Calculated properties

monoclinic Mg2Zn3CdO6 (space group Cm, #8) by PBE+D3 => mean atomic volume 12.8 Å³/atom
rock-salt PbTe by PET-MAD-S 1.6 (machine-learned potential) => mean atomic volume 35.1 Å³/atom [expt.: volume 33.73 Å³/atom (diffraction)]
β-NiS by GGA-PBE => mean atomic volume 14.0 Å³/atom [expt.: volume 14.02 Å³/atom (diffraction)]
rhombohedral MgZnTi2O6 (space group R3, #146) by SevenNet-0 (machine-learned potential) => mean atomic volume 10.6 Å³/atom
Nb3W3C5 (space group Cm) by r2SCAN meta-GGA => mean atomic volume 11.7 Å³/atom
orthorhombic InGa3P3As (space group Amm2, #38) by GFN1-xTB (tight binding) => mean atomic volume 23.4 Å³/atom
monoclinic AlPO4 (space group P2_1, #4) by MACE-MPA-0 (machine-learned potential) => mean atomic volume 16.4 Å³/atom [expt.: AlPO4 (P3221): volume 12.88 Å³/atom (298 K, diffraction)]
triclinic HfSnSi2O8 (space group P1, #1) by vdW-DF => mean atomic volume 17.8 Å³/atom